Computed values

When NiAuIn (Imma, No. 74) is calculated with WC, the cell volume per atom is 18.1 Å³ per atom.
We ran sX-LDA on hcp Ru (P63/mmc, No. 194) and found that its density of states N(E) averaged over approximately E_F ± 0.2 eV is 0.659 states/eV per atom and its mean Fermi velocity ⟨v_F⟩ is 8.859 10⁵ m/s.
When Ru5CoNi2 (I4/mmm, No. 139) (under 16 GPa pressure) is calculated with PBEsol+DMFT, the largest paramagnetic-state d-shell local moment at long times is 0.845 μB, the largest instantaneous d-electron local moment is 1.648 μB and the effective mass enhancement is 1.717.
When Sr3MoO6 (C2/m, No. 12) (-2.25% axial strain in the [010] direction) is calculated with GW (G0W0@r²SCAN), the theoretical electronic band gap is 3.92 eV.
We ran r2SCAN on BaPb3 (R-3m, No. 166) (+0.8% isotropic strain within the (0001) plane) and found that its cell volume per atom is 34.6 Å³ per atom.
When Sr3MnN3 (P63/m, No. 176) (+1% isotropic strain within the (0001) plane) is calculated with r2SCAN, the density of states N(E) averaged over approximately E_F ± 0.4 eV is 0.385 states/eV per atom, the maximum local spin moment is 1.394 μB, the strain-induced change in total energy is -0.576 meV atom⁻¹ and the mean in-plane stress σ_∥ (positive = tensile) is 0.786 GPa.
We ran PET-OMat-S+D3(BJ) (machine-learned potential) on Cs2SCl2Br4 (I4/mmm, No. 139) and found that its cell volume per atom is 32.7 Å³ per atom.
When Heusler MnCo2Si (-1% isotropic strain within the (111) plane) is calculated with LDA (remark: doubtful: the smearing may have much effect on the result), the net spin moment is 1.25 Bohr magnetons per atom. When unstrained MnCo2Si (Heusler L2_1, Fm-3m) is measured, the saturation moment per atom is 1.25 μB (low temperature magnetometry).
When Ir3Co4 (Immm, No. 71) (under 6 GPa pressure) is calculated with LDA, the net spin moment is 0.33 Bohr magnetons per atom.
We ran PBEsol on InS (Pnnm, No. 58) (+3.38% shear deformation between [010] and [100]) and found that its E_onset (α = 10 μm⁻¹) is 1.762 eV, its reflectance (589 nm) is 36.08 %, its refractive index at 589 nm is 3.928, its k at 589 nm is 0.543, its refractive index at 193 nm is 1.732 and its k at 193 nm is 2.192.
When Cu3GaTe4 (I-42m, No. 121) is calculated with PET-OMat-S (machine-learned potential), the enthalpy of formation is -0.18 eV per atom.
We ran r2SCAN on ordered GaTe0.5S0.5 (P4/mmm, No. 123) and found that its enthalpy of formation is -0.24 eV per atom.
We ran PET-OMat-S (machine-learned potential) on Ta2WO8 (Cm, No. 8) (remark: without LO-TO splitting) and found that its highest Γ-point phonon frequency is 952 cm⁻¹.
When HfNb2NiSi4 (Pm) is calculated with PBEsol, the density of states N(E) averaged over approximately E_F ± 0.2 eV is 0.386 states/eV per atom.
When cubic BaTiO3 is calculated with TM, the enthalpy of formation is -3.28 eV per atom. In experiments on BaTiO3 (P4mm), the formation enthalpy is -1659.8 kJ/mol (298 K).
We ran r2SCAN on FeCuNi3 (Imm2, No. 44) and found that its net spin moment is 0.96 Bohr magnetons per atom.
We ran PBEsol on Co2PtCu (Pmmm, No. 47) and found that its net spin moment is 0.94 Bohr magnetons per atom.
When Ag4Ir5 (I4/mmm, No. 139) (in the Ag4Cu5 lattice) is calculated with PBEsol, the density of states N(E) averaged over approximately E_F ± 0.2 eV is 0.729 states/eV per atom.
We ran PBEsol on Ca2HgO3 (Immm, No. 71) and found that its enthalpy of formation is -2.14 eV per atom.
We ran r2SCAN on WNiCoCu (F-43m, No. 216) and found that its mean Fermi velocity ⟨v_F⟩ is 3.169 10⁵ m/s and its spin polarization near the Fermi level is 24.05 %.
We ran r2SCAN on SrCd5Bi4 (P-3m1) (-1% uniaxial strain along [11-20]) and found that its mean strain normal to the load axis is 0.384 %.
When ZrV2 (P6/mmm) is calculated with HSE06 (remark: doubtful), the mean Fermi velocity ⟨v_F⟩ is 3.434 10⁵ m/s.
We ran HSE06 on CrSCl (P3m1, No. 156) (under 6 GPa pressure) and found that its theoretical electronic band gap is 2.62 eV.
When CsGdSeS (P2/m, No. 10) is calculated with r2SCAN, the θ_D from the mean sound velocity is 223.2 K.
When USSe (Pnma) is calculated with PBEsol, the density of states N(E) averaged over approximately E_F ± 0.4 eV is 1.925 states/eV per atom, the spin polarization near the Fermi level is 91.85 % and the maximum local spin moment is 1.791 μB.
When HgCu3S3Te (P3m1, No. 156) is calculated with MACE-MPA-0 (machine-learned potential), the Hill shear modulus is 14.70 GPa, the Hill-averaged Young's modulus is 40.72 GPa, the elastic stiffness constant C11 is 79.06 GPa, the elastic stiffness constant C12 is 51.74 GPa, the elastic stiffness constant C13 is 44.98 GPa and the elastic stiffness constant C33 is 91.61 GPa.
We ran PBEsol on BaHfAs2O8 (P-3m1) (on the lattice of BaHfV2O8) and found that its elastic stiffness constant C33 is 88.43 GPa, its elastic stiffness constant C44 is 33.62 GPa, its VRH Poisson's ratio is 0.264, its polycrystalline longitudinal sound velocity is 4.710 km/s, its polycrystalline transverse sound velocity is 2.667 km/s and its θ_D from the mean sound velocity is 348.2 K.
We ran r2SCAN on ZrCo5 (F-43m, No. 216) (uniaxially strained by -3.6% along [111], zero transverse strain) and found that its density of states N(E) averaged over approximately E_F ± 0.2 eV is 0.948 states/eV per atom, its spin polarization near the Fermi level is -63.84 %, its maximum local spin moment is 1.853 μB, its M_orb for the most magnetic atomic species is 0.080 μB, its strain-induced change in total energy is 15.08 meV atom⁻¹ and its uniaxial stress (+ tensile, − compressive) is -10.93 GPa.
We ran r2SCAN on Ga2B2N3As (R3m, No. 160) and found that its enthalpy of formation is -0.36 eV per atom.
When Pd4Cu3Ga (Pmmm) is calculated with LDA, the density of states N(E) averaged over approximately E_F ± 0.4 eV is 0.266 states/eV per atom.
We ran AM05 on CuNi2In (I-4m2, No. 119) (in the PtNi2In lattice) and found that its theoretical electronic band gap is 0.00 eV.
We ran PBEsol+DMFT on CrPb4S2Te3 (I4mm, No. 107) and found that its theoretical electronic band gap is 0.00 eV.